| Compound | Symmetry | Case | experimental value | Functional | Remark | Result |
|---|---|---|---|---|---|---|
| zirconium monochloride | - | S_Cl center in a sheet, 5.56% S | - | GGA-PBEsol | - | mean density of states in a window of roughly ±0.4 eV centred on EF 0.195 states/eV per atom |
| InCu7O4 (indium copper oxide) | C2/m | neutral In_Cu center (site 3 of 4), 24-atom cell | - | GGA-PBEsol | - | computed energy separation between the highest filled and lowest empty states 0.148 eV |
| α-cristobalite GeO2 | P41212 | - | GeO2 (rutile, P42/mnm): band gap 4.6 eV | revPBE | - | computed bandgap 3.39 eV |
| NbWTe4 | P-6m2 | neutral W-on-Nb antisite, 24-atom cell, from the pure elements | - | MACE-MPA-0 (machine-learned potential) | doubtful: it includes the strain energy of another functional's geometry | defect formation enthalpy ΔHf 1.37 eV |
| Heusler MnCo2Si | Fm-3m | (110) surface, 5.8 Å film | - | LDA | - | total magnetic moment per atom 0.99 μB/atom |
| M'-yttrium tantalate | P2/c | neutral Ta_i center, 24-atom cell | - | LDA | doubtful: the moment doesn't fit the electron count, so bands are partly filled on this k-mesh | net μ_spin per cell 0.781 Bohr magnetons; maximum site-projected spin moment 0.288 Bohr magnetons |
| Ti3VC2N2 | R3m | S_C center (next to 3 Ti and 3 V), 25% S | - | GGA-PBEsol | - | lattice constant a 3.007 Å; c-axis length 30.31 Å; average distance from the impurity site to the 6 nearest atoms 2.492 Å; per-atom volume change ΔV/V0 6.086 % |
| Mg2CdZn2O5 (magnesium cadmium zinc oxide) | Cm | neutral Va_O center (next to 1 Mg and 3 Zn), 30-atom cell | - | LDA | - | computed energy separation between the highest filled and lowest empty states 0.000 eV |
| Mo2Fe | - | (001) film, about 13 Å thick ({110} on the underlying cubic axes), with Re for the outermost Mo | - | optB86b-vdW | - | total magnetic moment per atom 0.75 μB/atom |
| LiI | P63mc | (10-10) surface, 11.9 Å film | LiI (P63mc): optical gap 6.12 eV (film, exciton spectrum) | HSE | - | computed bandgap 5.37 eV |
| CdHgSTe | R3m | (11-20) surface, 4.4 Å film | - | HSE | - | EA 3.54 eV |
| RuCuAl4 intermetallic | I422 | (100) surface plane, 11.9 Å film | - | r²SCAN | - | average distance from each atom to its closest neighbor 2.479 Å; extent of the slab's atomic coordinates along the surface normal 9.967 Å; shortest interatomic distance 2.414 Å |